Computed values

Calculations on a 2D form of B2PN with GGA-PBEsol yield a lattice constant a of 2.820 Å, a lattice constant b of 5.037 Å, a mean distance to the nearest neighbour of 1.558 Å, a height between the outermost atoms of 0.000 Å, a shortest distance from B to its first shell of neighbours of 1.454 Å and a longest distance from B to its first shell of neighbours of 1.548 Å. Calculations on hexagonal WReSe4 (space group P-6m2, no. 187) with PBE+D3(BJ) yield a density of states within about 0.2 eV of the Fermi level of 0.557 states/eV per atom. With GGA-PBE, we obtain for rhombohedral NaH6TeO6F (space group R3, no. 146) a lattice constant a of 6.149 Å, a lattice constant c of 13.56 Å, a density of 3.048 g/cm³ and a mean distance to the nearest neighbour of 1.198 Å. Calculations on trigonal CuCo (space group P3m1, no. 156) (keeping the RhCo lattice) with GGA-PBE yield a density of states within about 0.2 eV of the Fermi level of 0.609 states/eV per atom, a mean Fermi velocity of 4.357 10⁵ m/s, a spin polarisation near the Fermi level of -46.27 %, a largest spin moment on one atom of 1.723 μB, a Drude plasma energy (mean over directions) of 6.120 eV and a Drude plasma energy (in the basal plane) of 6.433 eV. With GGA-PBEsol, we obtain for hexagonal Sc2MnO3S (space group P-6m2, no. 187) (remark: doubtful) a largest spin moment on one atom of 3.617 μB. Calculations on rhombohedral InGaAl2Se6 (space group R3, no. 146) ([11-20] axis strained uniaxially by -1%) with HSE06@PBE (remark: doubtful: the step to a band edge, which was taken from another method's bands, may not hold here) yield a calculated band gap of 1.0 eV. With GGA-PBEsol, we obtain for rock-salt PbSe (space group Fm-3m) a calculated band gap of 0.2 eV. In experiments on it, the band gap is 0.27 eV (cubic, 300 K). Calculations on tetragonal BaSrZr2O6 (space group P4mm, no. 99) (keeping the BaSrTi2O6 lattice) with LAK yield a calculated band gap of 4.3 eV. With HSE06@PBE, we obtain for tetragonal Al3Sb2Bi (space group I-4m2, no. 119) a calculated band gap of 1.2 eV. Calculations on D022 titanium trialuminide with vdW-DF-cx yield a density of states within about 0.2 eV of the Fermi level of 0.444 states/eV per atom and a mean Fermi velocity of 4.559 10⁵ m/s. Calculations on TaSnS4 (space group P-6m2) with LDA yield a formation energy of -0.7 eV/atom. With r²SCAN, we obtain for GaAl5Sb6 (space group P3m1) a mean electron effective mass of 0.10 m_e. With GGA-PBEsol, we obtain for tetragonal strontium titanium oxide (space group I4/mcm, no. 140) (+1.5% biaxial strain parallel to (001), zero out-of-plane strain) an energy relative to the unstrained cell of 6.125 meV/atom and a mean in-plane stress, positive in tension of 5.789 GPa. With MACE-MPA-0 (machine-learned potential), we obtain for hexagonal titanium(II) selenide (space group P63/mmc, no. 194) a volume of 17 Å³/atom. Experiment gives it a volume of 17.06 Å³/atom (diffraction). Calculations on KZnCoF6 (space group C2/m) with PBE+U yield a largest spin moment on one atom of 3.250 μB. Calculations on rhombohedral Zn3Ga2O6 (space group R3m, no. 160) with SevenNet-l3i5 (machine-learned potential) yield a lowest optical phonon at the zone centre (negative if imaginary) of 54.34 cm⁻¹. With PBE+D3(BJ), we obtain for CdI2-type platinum(IV) selenide (+1% (0001) biaxial strain) a strain normal to the (0001) plane of -1.342 %. With GGA-PBEsol, we obtain for AlCu (space group P4/mmm) a volume of 13 Å³/atom. In experiments on AlCu (C2/m), the volume is 14.03 Å³/atom (diffraction). Calculations on orthorhombic SnSi3C2Ge2 (space group Pmm2, no. 25) with PET-OMAD-S (machine-learned potential) (remark: doubtful: it relaxed to a cell whose proportions differ from the given one's by over 8%) yield a volume of 16 Å³/atom. Calculations on trigonal ordered W0.5Mo0.5N (space group P-3m1, no. 164) with rSCAN (remark: doubtful: it includes the strain energy of another functional's geometry) yield a formation energy of -0.4 eV/atom. Calculations on hexagonal AgCuAl2 (space group P-6m2, no. 187) (-1.5% (0001) biaxial strain) with GGA-PBEsol yield a strain normal to the (0001) plane of 0.889 %. With HSE, we obtain for FeSi-type ruthenium monosilicide (space group P213, no. 198) (remark: doubtful: the step to a band edge, which was taken from another method's bands, may not hold here) a calculated smallest direct gap of 0.722 eV. When it is measured, the band gap is 0.26 eV (electrical transport). Calculations on Ag2GeS3 (space group Cmc21) with r²SCAN yield a formation energy of -0.3 eV/atom. In the lab, Ag2GeS3 (Cmc21) shows a formation enthalpy of -198 kJ/mol (298 K, EMF). Calculations on trigonal ordered MoS1.5Se0.5 (space group P-3m1, no. 164) (+2% (0001) biaxial strain) with GFN1-xTB (tight binding) (remark: doubtful: it relaxed to a cell whose proportions differ from the given one's by over 8%) yield a hole mass (harmonic mean over directions) of 1.124 m_e, an energy relative to the unstrained cell of 7.951 meV/atom and a mean in-plane stress, positive in tension of 3.358 GPa.